1. B-V2O5: r²SCAN mean linear CTE at 300 K 8.3 ppm/°C, mean α_L (300–1000 K) 9.4 ppm/°C, coefficient of thermal expansion at 300 K in the full quasiharmonic approximation 8.7 ppm/°C, thermodynamic Gruneisen parameter (300 K) 1.03, thermal pressure coefficient at 300 K 2.9 MPa/K, zero-point lattice expansion ΔV/V 0.66 % of volume [measured: V2O5 (Pmmn): linear thermal expansion coefficient 17.2 10⁻⁶/K (303 to 902 K, X-ray powder diffraction)]
2. beta-MgSO4, hole-type charge carriers: HSE06 with spin–orbit coupling thermopower S with 1e+18 carriers/cm³ at 300 K 692 μV K⁻¹, thermopower S with 1e+19 carriers/cm³ at 300 K 494 μV K⁻¹, thermopower S with 1e+20 carriers/cm³ at 300 K 298 μV K⁻¹, thermopower S with 1e+21 carriers/cm³ at 300 K 119 μV K⁻¹
3. MgBeTe2 (I-42d), at 300 K: r²SCAN+rVV10 lattice thermal conductivity (κ_l) along [100] 16 W m-1 K-1, b-axis lattice thermal conductivity 16 W m-1 K-1, κ_lat (c axis) 14 W m-1 K-1
4. Sn2Sr3Ba (Pmc2_1, No. 26), at 600 K: r²SCAN phonon thermal conductivity in the a direction inside one 100 nm grain 0.44 W m-1 K-1, b-axis lattice thermal conductivity of a single 100 nm grain 0.46 W m-1 K-1, intragranular κ_lat along the c axis (grain size 100 nm) 0.43 W m-1 K-1
5. PbNa2I4 (Cmmm, No. 65): r²SCAN+rVV10 rms displacement of I along the a axis at 298 K 0.153 Å, rms vibrational amplitude of I in the b direction at 298 K 0.161 Å, root-mean-square displacement of iodine along the c axis at 298 K 0.153 Å
6. RuBiO4 (C2/c, No. 15), at 300 K: r²SCAN lattice heat conductivity 5.2 W m-1 K-1, κ_L (isotopically pure) 5.2 W m-1 K-1, phonon thermal conductivity κ_ph in grains of size 100 nm 3.8 W m-1 K-1, lattice component of thermal diffusivity 2.0 mm²/s, isochoric heat capacity per unit volume 2.62 MJ/(m³ K), anharmonic phonon line width in % of frequency (heat-capacity-weighted average) 2.1
7. In2TeO6 (Pnnm, No. 58): r²SCAN √⟨u²⟩ per Cartesian component for In at 298 K 0.068 Å, √⟨u²⟩ per Cartesian component for Te at 298 K 0.062 Å, √⟨u²⟩ per Cartesian component for O at 298 K 0.083 Å
8. Ag2SrBaAs2 (P-3m1, No. 164): r²SCAN+rVV10 average phonon frequency 109 cm⁻¹, first-moment Debye temperature 210 K, largest gap in the phonon spectrum 0 cm⁻¹, ZPE 20.3 meV per atom, c_V(298 K) 0.247 J g⁻¹ K⁻¹
9. Ag2SiTe2Se (Cmc21): r²SCAN+rVV10 and r²SCAN single-crystal elastic constant C11 60.7 GPa, single-crystal elastic constant C12 43.2 GPa, single-crystal elastic constant C13 37.2 GPa, single-crystal elastic constant C22 70.1 GPa, single-crystal elastic constant C23 37.7 GPa, single-crystal elastic constant C33 77.1 GPa
10. Ba2SiSe2S2 (P2_1/m, No. 11), at 300 K: r²SCAN+rVV10 frequency below which phonons contribute 50% of κ_L in 100 nm grains 36 cm⁻¹, frequency below which phonons contribute 90% of κ_L in 100 nm grains 163 cm⁻¹
11. MoScO4 (Pbcn, No. 60): r²SCAN+U (remark: without LO-TO splitting) maximum zone-center phonon frequency (no LO-TO splitting) 770 cm⁻¹
12. SrRbPO4 (Pnma, No. 62): r²SCAN energy above the hull (EAH) 0.0 meV per atom, cohesive energy (E_coh) 5.34 eV/atom, D_calc 4.33 g/cm3